First-principles data

PW91 predicts that Sc2PCl3 [#123] has an average DOS within approximately ±0.2 eV of the Fermi level of 0.360 states/eV per atom, a Hill shear modulus of 35.44 GPa, a Young's modulus (Voigt–Reuss–Hill average) of 89.16 GPa, an elastic stiffness constant C11 of 135.2 GPa, an elastic stiffness constant C12 of 25.82 GPa and an elastic stiffness constant C13 of 10.71 GPa.

PBEsol predicts that ordered Zn2Ge0.5Si0.5O4 [#82] has an a of 7.085 angstrom, a unit-cell edge length c of 6.541 angstrom, a calculated density of 4.958 g cm⁻³ and a mean NN distance of 1.778 angstrom.

PBEsol gives sodium chloride (+1.5% axial strain in the [111] direction) a lowest zone-center optical phonon frequency (negative if imaginary) of 167.4 1/cm, an average high-frequency dielectric constant of 2.565, a zero-frequency electronic refractive index (directional average) of 1.601 and a birefringence (ne − no) of 0.003. As measured, unstrained NaCl (Fm-3m) has a refractive index of 1.5443 (visible light). As measured, unstrained NaCl (NaCl structure, Fm-3m) has an electronic permittivity of 2.25 (square of refractive index).

PBEsol predicts that γ-copper(I) bromide [#216] (+3% (001) biaxial strain, out-of-plane dimension fixed) has a lowest zone-center optical phonon frequency (negative if imaginary) of 114.0 1/cm.

PBEsol predicts that NbTaV2Si4 [Pmmm] (at 4 GPa) has an average DOS within approximately ±0.2 eV of the Fermi level of 0.586 states/eV per atom.

PBE gives ordered Si0.5Ge0.25Sn0.25 [#25] (remark: without LO-TO splitting) an ω_max(Γ) of 431 1/cm.

MACE-MPA-0 (machine-learned potential) predicts that ZrHf2GeO8 [#121] has a mean atomic volume of 11 Å3/atom.

r2SCAN gives a sheet of HfMoSe2Te2 (remark: doubtful) an E_vac − EF of 4.6 eV.

PBE gives Ru3Sr2BaO9 [#123] an E_f of -1.8 eV atom⁻¹.

WC predicts that B4N3P [#187] (remark: doubtful: the gap is so narrow that the bands may be inverted) has an electron band mass of 0.06 m_e.

PBEsol predicts that MgPb2Se2Te [#164] (+0.8% axial strain in the [0001] direction) (remark: without LO-TO splitting) has an ω_max(Γ) of 212 1/cm.

PBE predicts that Si5GeSb8 [Cc] has an E_f of 0.3 eV atom⁻¹.

PBE+U predicts that AgMnRhO4 [Imma] has an E_f of -1.3 eV atom⁻¹.

HSE06@PBE gives RhLiRb2Cl6 [#164] a computed minimum direct energy gap of 3.427 eV.

PBEsol predicts that VAlC2 [#186] (remark: without LO-TO splitting) has an ω_max(Γ) of 844 1/cm.

PET-OMAD-S (machine-learned potential) predicts that Ta3SbO10 [#25] (+2.4% axial strain in the [001] direction) has a strain-induced change in total energy of 6.095 meV/atom and a uniaxial normal stress (compression negative) of 5.815 GPa.

r2SCAN gives LaBa2SbO6 [#12] an electron band mass of 0.62 m_e.

GW (G₀W₀@PBE) predicts that silver carbonate [#11] (-2.4% axial strain in the [010] direction) has a computed minimum direct energy gap of 2.549 eV.

PBEsol predicts that InAlP2 [P-4m2] has a lowest zone-center optical phonon frequency (negative if imaginary) of 58.85 1/cm, an average high-frequency dielectric constant of 9.605 and a zero-frequency electronic refractive index (directional average) of 3.099. In the lab, InAlP2 (alloy, F-43m) shows a refractive index of 2.9251 (film, at 1735.21 nm, spectroscopic ellipsometry at 1.735 µm).

PBE predicts that ordered Hf0.75Ti0.25Si2 [#21] has a computed band gap Eg of 0.0 eV.

PBEsol predicts that orthorhombic calcium bromide (+0.5% axial strain in the [010] direction) (remark: without LO-TO splitting) has an ω_max(Γ) of 211 1/cm.

r2SCAN gives In4NPAs2 [#8] an E_f of -0.2 eV atom⁻¹.

PBE gives CaNi2P2 [I4/mmm] (+1.2% uniaxial strain along [001]) a mean atomic volume of 14 Å3/atom.

AM05 predicts that ordered In1.5Al0.5BP3 [#8] (under 2.5 GPa) (remark: doubtful: the gap is so narrow that the bands may be crossed or inverted) has a computed minimum direct energy gap of 0.025 eV.